Calculated properties

We ran PET-OMAD-S (machine-learned potential) on YScPt2 (P4/mmm) and found that its compression modulus is 123 GPa.

We ran PET-OMat-S (machine-learned potential) on Zr3Ge (Pm-3n) (on the lattice of Nb3Ge) and found that its longitudinal wave velocity of the polycrystalline aggregate is 5.697 km/s, its transverse wave speed c_T in a polycrystalline solid is 2.732 km/s and its θ_D^el is 353.7 K.

We ran GAM on Zr2CoIn8 (P4/mmm) and found that its enthalpy of formation is -0.08 eV/atom.

When Y3ScO6 (R3) is calculated with HSE06, the CBM effective mass is 0.61 m_0.

We ran WC on C4H16Cl6N2Pt (Immm) (-2.4% uniaxial strain along [100]) (remark: doubtful) and found that its directionally averaged hole effective mass (harmonic mean) is 4.873 m_0.

When LuWO4 (C2/c) is calculated with r2SCAN, the enthalpy of formation is -2.89 eV/atom.

When C8H21NO4S (P-1) is calculated with rVV10, the average volume per atom is 8.0 Å³ per atom. Experiment gives it a volume of 8.43 Å³/atom (295 K, diffraction).

When BiCuO2 (R-3m) is calculated with r2SCAN, the compression modulus is 109 GPa.

We ran optB88-vdW on Ti4IrZn3 (Pmmm) and found that its N(E) within ~0.2 eV of E_F is 0.864 states/eV per atom.

When SnSiO4 (Cmmm) is calculated with MACE-MPA-0 (machine-learned potential), the compression modulus is 227 GPa.

When Pd6AlBi (Amm2) is calculated with r²SCAN+SOC (remark: doubtful: it includes the strain energy of another functional's geometry), the enthalpy of formation is -0.41 eV/atom.

When Hf2SSeTe2 (Pmm2) is calculated with HSE06 (remark: doubtful: it includes the strain energy of another functional's geometry), the enthalpy of formation is -1.10 eV/atom.